DFT results

| compound | symmetry | system | theory | remark | result | measured |
|---|---|---|---|---|---|---|
| Tl23Cu8MoBr48 | P1 | - | r²SCAN+U+rVV10 | - | shear modulus G 8 GPa; elastic modulus 21 GPa | - |
| HfNi3 | I4/mmm, tetragonal | (114)-oriented surface, NM calculation | DFT (r2SCAN) | - | work function Φ 4.59 eV | - |
| LaSm2SbO7 | Cmcm, orthorhombic | - | DFT (r2SCAN) | 4f moments left out | magnetic moment per atom 0.00 μB per atom | - |
| BaSi2O2N2 | Pbcn, orthorhombic | (100)-oriented surface | HSE06, with the vacuum from r²SCAN | - | ionization energy of the lowest-energy surface (HSE06) 3.16 eV; HSE06 electron affinity -1.28 eV | - |
| BaSc2Os | P4/nmm, tetragonal | - | DFT (r2SCAN) | - | formation enthalpy -0.23 eV/atom | - |
| Ca3CdSe4 | Pm-3m, cubic | - | r²SCAN+rVV10 | - | formation enthalpy -1.90 eV/atom | - |
| Ba2AgIn3 | Cm, monoclinic | - | DFT (r2SCAN) | the magnetic order is undecided | largest local moment 0.05 Bohr magnetons; μ_0M 0.02 T; abs((N_↑ − N_↓)/(N_↑ + N_↓)) at E_F 15 % | - |
| Ho2Ti2O7 pyrochlore | - | - | r²SCAN+U | 4f moments left out | magnetic moment per atom 0.00 μB per atom | - |
| Na2MgNb4O8 | P2/m | - | DFT (r2SCAN) | - | mass per unit volume 5.74 g/cm3; decomposition energy (negative if stable) 7 meV per atom; cohesive energy 6.08 eV/atom | - |
| Ti4GaC2Bi2 | P63/mmc | - | DFT (r2SCAN) | - | magnetic moment per atom 0.00 μB per atom | - |
| SrCa2Ni3Ir3 | P2, monoclinic | - | DFT (r2SCAN) | - | shear modulus G 57 GPa; elastic modulus 150 GPa | - |
| BaMgO2 | P3_121, trigonal | - | HSE06 with spin-orbit coupling where it matters, over all directions | - | conduction-band effective mass 0.45 mₑ | - |
| BaPbTeIF | P4/nmm, tetragonal | - | HSE06 with spin-orbit coupling | - | offset of the lowest direct bandgap above the fundamental bandgap (HSE06 hybrid functional with spin–orbit interaction) 0.03 eV; decrease in the HSE06 bandgap on including SOC 0.71 eV | - |
| Bi3TeS2 | P-3m1, trigonal | (0001)-oriented surface | r²SCAN+rVV10 | - | surface energy 0.15 J/m2 | - |
| AgCu2O4 | P2_1/c, monoclinic | - | DFT (r2SCAN) | the magnetic order is undecided | magnetic moment per atom 0.13 μB per atom | - |
| ThHf24Si7O64 | P-42m, tetragonal | - | DFT (r2SCAN) | - | mass per unit volume 9.25 g/cm3; decomposition energy (negative if stable) 90 meV per atom; cohesive energy 7.48 eV/atom | - |
| Hf2Sb | I4/mmm, tetragonal | (112)-oriented surface | DFT (PBEsol) | - | work function Φ 4.00 eV | - |
| MgZr3C2N2 | P-4m2, tetragonal | - | DFT (r2SCAN) | - | formation enthalpy -1.25 eV/atom | - |
| Hf5Si4 | P4_12_12, tetragonal | (110)-oriented surface | DFT (r2SCAN) | - | surface energy 1.97 J/m2 | - |
| Pb2CdS3 | P3m1, trigonal | - | hybrid DFT (HSE06) | - | calculated smallest direct gap 1.67 eV; calculated band gap in the presence of spin-orbit coupling 1.19 eV | - |
| ZnBe2S3 | Cmc2_1, orthorhombic | - | hybrid DFT (HSE06) | - | magnetic moment per atom 0.00 μB per atom | - |
| InVO4 | P-1 | - | r²SCAN+rVV10 | - | formation enthalpy -2.29 eV/atom | - |
| famatinite Cu3SbS4 | - | - | HSE06+D3 | - | formation enthalpy -0.30 eV/atom | formation enthalpy = -248 kJ/mol (powder, 298 K, EMF) |
| ordered ZnSe0.125S0.875 | Pm, monoclinic | - | r²SCAN+rVV10 | - | formation enthalpy -0.95 eV/atom | - |
| Ca9Sc2O12 | Cmcm, orthorhombic | - | hybrid DFT (HSE06) | - | calculated smallest direct gap 5.16 eV; mass per unit volume 3.51 g/cm3; decomposition energy (negative if stable) 44 meV per atom | - |
| Pd2Ta5Mo2N6 | R3m, rhombohedral | - | r²SCAN+rVV10 | - | shear modulus G 121 GPa; elastic modulus 320 GPa | - |
| VCr2B4 | Immm, orthorhombic | - | DFT (r2SCAN) | - | formation enthalpy -0.58 eV/atom | - |
| L12 Pt3Sn | Pm-3m, cubic | (111)-oriented surface, sites: 2 | RPA, on RPBE's structures | - | E_ads^RPA(CO) -1.29 eV | - |
| BaPb2Hf2S7 | Cmc2_1, orthorhombic | - | DFT (r2SCAN) | - | mass per unit volume 6.15 g/cm3; decomposition energy (negative if stable) 36 meV per atom; cohesive energy 4.96 eV/atom | - |
| Zr7ReN8 | Fm-3m, cubic | - | DFT (PBEsol) | - | formation enthalpy -1.62 eV/atom | - |
| In6IrO12 | R-3, rhombohedral | - | r²SCAN+rVV10 | - | formation enthalpy -1.65 eV/atom | - |
| NaScS2 | R-3m | - | r²SCAN+rVV10 | - | volume per atom 19.8 Å³/atom | - |